First-principles data

compound	symmetry	system	theory	remark	calculated bandgap [eV]	expt.
trigonal Al2InSb2As	P3m1	at 6 GPa	PBEsol+SOC	-	0.34	-
fluorite hafnium dioxide	-	-	GW (G0W0@PBE)	-	5.21	HfO2 (phase not stated): band gap 5.8 eV
In8TeS3Se4	P3m1	+1% uniaxial strain along [1-100]	r²SCAN+D3(BJ)	-	0.54	-
fluorite-type nickel disilicide	-	-2% biaxial strain in the (111) plane	PBE	-	0.00	-
orthorhombic SnGeSi4	Imm2	-	PBEsol	-	0.20	-
rhombohedral potassium bismuth sulfide (KBiS2)	R-3m	-	r2SCAN	-	1.78	band gap 1.55 eV (powder, diffuse reflectance)
rhombohedral GaAl3O6 (gallium aluminum oxide)	R3	-1% uniaxial strain along [11-20]	HSE06@PBE	doubtful: the step to a band edge, which was taken from another method's bands, may not hold here	6.73	GaAl3O6 (alloy, R-3c): band gap 7.88 eV (film, XPS energy-loss onset)
pyrite-type CdS2	-	-	HSE06@PBE	-	2.14	-
tetragonal NaCuSe (sodium copper selenide)	P4/nmm	+2.4% uniaxial strain along [110], other dimensions held	WC	-	0.00	-
monoclinic Sn2STe	Pm	-1.5% biaxial strain in the (010) plane	HSE06	-	0.00	-
1T-SnSe2	P-3m1	+2.4% biaxial strain in the (0001) plane	PBE+D3(BJ)	doubtful: the gap is so narrow that the bands may be crossed or inverted	0.13	unstrained SnSe2 (trigonal, P-3m1): band gap 0.97 eV (indirect)
monoclinic Al7PAs5Sb	Cm	on the lattice of Ga7PAs5Sb	HSE03	-	0.79	-